Q: What does PET-OMat-S (machine-learned potential) give for Cr$_3$FeAs$_4$ (No. 10)?
A: The average volume per atom is 15.8 Å^3/atom.

Q: What does PET-MAD-S 1.6 (machine-learned potential) give for Li$_5$Sb (No. 155) ((0001) in-plane biaxial strain of -0.8%)?
A: The average volume per atom is 18.0 Å^3/atom.

Q: What does DFT-PBE give for ordered Sn$_{0.875}$Ge$_{0.125}$ (No. 215)?
A: The average volume per atom is 34.8 Å^3/atom.

Q: What does rigid-ion Morse (force field) give for Si2GeO6 (C2) (-0.75% uniaxial strain along [100])?
A: The average volume per atom is 13.7 Å^3/atom.

Task: estimate the DFT-PBEsol result for BiRuAl$_2$O$_6$ (No. 146).
Answer: average volume per atom 10.5 Å^3/atom

Task: estimate the MACE-MPA-0 (machine-learned potential) result for Sr$_2$H$_3$NO$_6$ (No. 189).
Answer: average volume per atom 11.8 Å^3/atom
In experiments on it, the volume is 11.20 Å³/atom (293 K, diffraction).

Task: estimate the PBE+D3(BJ) result for HfVSe$_4$ (No. 164) ((0001) in-plane biaxial strain of -1%).
Answer: average volume per atom 21.2 Å^3/atom

Q: What does PET-OMat-S (machine-learned potential) give for ordered ZnSe$_{0.25}$S$_{0.75}$ (No. 215)?
A: The average volume per atom is 21.0 Å^3/atom.